In experiments on MgTiO3 (R-3), the Debye temperature is 687 K (from elastic constants, from the density and sound velocities measured by Liebermann). In experiments on MgTiO3 (ilmenite structure, R-3), the longitudinal speed of sound is 8.38 km/s (polycrystal) and the transverse speed of sound is 4.49 km/s (polycrystal). lithium niobate-type magnesium titanium trioxide was studied in rigid-ion Morse (force field), where its elastic stiffness c44 equals 97.96 GPa, its VRH Poisson's ratio equals 0.274, its longitudinal acoustic velocity (polycrystalline average) equals 9.266 km s⁻¹, its transverse elastic wave velocity in the polycrystal equals 5.170 km s⁻¹ and its θ_D from the mean sound velocity equals 788.1 K.
A (100) slab of SrPdAgAs₂ in P4/nmm (film 8.8 angstroms in thickness) was studied in r²SCAN, where its work function Φ equals 4.04 eV.
A (100) slab of FeCoNi₃ in I4mm (film 4.9 angstroms in thickness) was studied in HSE06, where its largest local spin magnetic moment μ_spin equals 3.336 μ_B.
A (010) slab of TiBi₂ in Fddd (film 5.1 angstroms in thickness) was studied in PBEsol, where its surface energy per unit area equals 0.89 J/m².
Within r2SCAN+SOC, Pb at the Al position in CoGa₄Al in I4/mcm (on 1 of 4 sublattice sites) is found to have a DOS near E_F (about ±0.4 eV) of 0.329 states/eV per atom.
An atomically thin sheet of SiSb₂Te₄ in R3̄m (2-layer slab) was studied in LDA, where its VBM depth below vacuum equals 4.75 eV.
Within HSE06, the (010) surface of Ag2AuGaF6 in C2/m (4.3 Å film) is found to have a VBM depth below vacuum of 7.30 eV.
Within PBEsol, SrNiF₄ in Cmc2₁ (remark: not the ground state) is found to have a net magnetization of 0.33 μ_B/atom.